First-principles data

Q: What does HSEsol give for purple plague (AuAl$_2$) in No. 225 (-2% (111) biaxial strain)?
A: The density of states within about 0.2 eV of the Fermi energy is 0.256 states/eV per atom and the average electron speed at the Fermi level is 12.31 10⁵ m/s.

Task: estimate the r2SCAN+D3(BJ)+SOC result for Hf$_3$NbC$_2$N$_2$ in No. 160.
Answer: density of states within about 0.2 eV of the Fermi energy 0.271 states/eV per atom

Task: estimate the HSE06 result for Mg4La4BiAs3O2 in Amm2.
Answer: ΔH$_f$ -1.57 eV atom⁻¹

Q: What does SevenNet-0 (machine-learned potential) give for BaLi$_4$GeSi$_2$ in No. 123 (remark: doubtful: it relaxed to a cell whose proportions differ from the given one's by over 8%)?
A: The bulk modulus B$_0$ is 25 GPa.

Task: estimate the PBEsol result for FeIr$_6$Cu in No. 123.
Answer: density of states within about 0.2 eV of the Fermi energy 1.390 states/eV per atom, electron spin polarization in an energy window around E$_F$ 19.15 %, maximum spin magnetic moment on a single atom 2.103 Bohr magnetons, orbital magnetic moment of the most magnetic element 0.113 Bohr magnetons, Hill-averaged shear modulus G$_H$ 163.7 GPa and E$_{Hill}$ 396.6 GPa

Q: What does PBEsol give for Cd$_2$HfTiO$_6$ in No. 146 (uniaxially strained by +3% along [0001])?
A: The m$_e$* is 0.68 mₑ.

Experimentally, unstrained Na2SeO4 (Fddd) has a volume of 13.94 Å³/atom (diffraction).
Task: estimate the r2SCAN result for Na$_2$SeO$_4$ (disodium selenate) in No. 63 (uniaxially strained by -0.75% along [010]).
Answer: volume per atom 13.6 Å³ per atom

Task: estimate the PBEsol result for FeNi2Ga in P4/mmm.
Answer: density of states within about 0.2 eV of the Fermi energy 0.911 states/eV per atom, average electron speed at the Fermi level 1.932 10⁵ m/s, electron spin polarization in an energy window around E$_F$ -77.04 %, maximum spin magnetic moment on a single atom 2.397 Bohr magnetons, magnetocrystalline anisotropy per atom (positive favours an easy axis over an easy plane) 0.083 meV atom⁻¹ and magneto-crystalline anisotropy energy (MAE) per volume (positive values favour an easy axis) 1.182 MJ/m³

Task: estimate the WC result for HgSnBi2 in Fm-3m (remark: doubtful: it includes the strain energy of another functional's geometry).
Answer: ΔH$_f$ 0.08 eV atom⁻¹

Task: estimate the PBEsol result for Na$_2$MnTeO$_6$ in No. 146 (ferromagnetic order).
Answer: net magnetization 0.30 μB per atom

Task: estimate the WC result for LiRhSe$_2$ in No. 164 (8 GPa) (remark: doubtful: the gap is so narrow that the bands may be crossed or inverted).
Answer: calculated lowest direct bandgap 0.458 eV

Task: estimate the EAM (force field) result for AgTi4 in R-3m (remark: without LO-TO splitting).
Answer: ω$_{max}$(Γ) 270 cm⁻¹

Measurements on GaSe (P63/mmc) find a volume of 24.24 Å³/atom (diffraction).
Q: What does r2SCAN+D3(BJ) give for gamma-GaSe in R3m?
A: The volume per atom is 24.5 Å³ per atom.

Q: What does PBEsol give for ZrTiSi2Se2 in P4mm?
A: The ΔH$_f$ is -1.06 eV atom⁻¹.

Task: estimate the r2SCAN result for Hf$_3$Pd$_2$In$_3$ in No. 189.
Answer: calculated band-gap energy 0.00 eV

Q: What does Stillinger-Weber (force field) give for Cd$_3$Hg$_3$S$_2$Te$_4$ in No. 6 (remark: without LO-TO splitting)?
A: The ω$_{max}$(Γ) is 332 cm⁻¹.